Calculated properties

Cu₆Au₂Ag₇ (space group R3) by PET-MAD-S 1.6 (machine-learned potential) => volume 16.4 Å³ per atom
Co₄Mo (space group C2/m) by EAM (force field) => volume 12.1 Å³ per atom
BaSeS (space group Cmcm) by rev-vdW-DF2 => volume 30.9 Å³ per atom
In₂Cd₄CuNaS₈ (space group Amm2) by WC => volume 24.0 Å³ per atom
Zn₂LaGeC (space group Cmcm) by optPBE-vdW => volume 18.2 Å³ per atom
NiMn₃Ta₂ (space group R-3m) by PBEsol => volume 12.6 Å³ per atom
ReRbKBr₆ (space group F-43m) by LDA (remark: not the ground state) => volume 28.5 Å³ per atom
ZnNiBe₆ (space group R-3m) by r2SCAN+rVV10 => volume 8.8 Å³ per atom
PdK₂Te₂ (space group Cmc2₁) by r²SCAN => volume 33.7 Å³ per atom
Al₄Sc₄GaYN₁₀ (space group C2) by PBEsol => volume 10.2 Å³ per atom
SnAg₂CaGe (space group Cmcm) by r²SCAN => volume 22.5 Å³ per atom
Zn₂Au₄LaMg (space group R-3m) by PET-MAD-S 1.6 (machine-learned potential) => volume 19.5 Å³ per atom
Hf2ZrVMn2Si4 (space group Cm) by PET-OMat-S (machine-learned potential) => volume 15.4 Å³ per atom
PtSrRa₂O₆ (space group Fm-3m) by PET-MAD-S 1.6 (machine-learned potential) => volume 16.3 Å³ per atom
AlZr₅ (space group P-62m) by r²SCAN => volume 22.1 Å³ per atom
Cr₂Ti₂C₃ (space group C2/m) by r²SCAN => volume 10.4 Å³ per atom
Ga8Te5SeS2 (space group Pm) by rev-vdW-DF2 => volume 27.9 Å³ per atom
SnAu₆In₂Sb (space group Pmm2) by PET-MAD-S 1.6 (machine-learned potential) => volume 21.4 Å³ per atom
GaAuSe₂ (space group Pna2₁) by PBEsol => volume 24.2 Å³ per atom
ZnTi₃ (space group Pm-3m) by MACE-MPA-0 (machine-learned potential) => volume 16.2 Å³ per atom
NiIr₄ (space group R-3m) by MACE-MPA-0 (machine-learned potential) => volume 13.9 Å³ per atom
Sn₂TeSe (space group P4/mmm) by mBEEF => volume 29.4 Å³ per atom
Pb₆S₅Te (space group P2/m) by MACE-MPA-0 (machine-learned potential) => volume 28.6 Å³ per atom
YbPb (space group P4/mmm) by r²SCAN (remark: doubtful) => volume 28.3 Å³ per atom [experiment: volume = 28.72 Å³/atom (diffraction)]
SiSSe (space group P2₁/c) by HSE06+D3 => volume 26.2 Å³ per atom
MgHgTe2 (space group P3m1) by HSE06 => volume 34.6 Å³ per atom
CuPt₂ (space group I4₁/amd) by PBEsol => volume 15.9 Å³ per atom
LuSn2 (space group Cmcm) by r2SCAN+SOC => volume 25.0 Å³ per atom
CuCdTi₄ (space group Pmmn) by PBEsol => volume 16.2 Å³ per atom
GaB₃N₄ (space group P-43m) by HSE06 => volume 7.1 Å³ per atom
Au₄ZrLi (space group F-43m) by r²SCAN => volume 18.8 Å³ per atom
Cu₅Ag₄ (space group C2/m) by r²SCAN => volume 14.1 Å³ per atom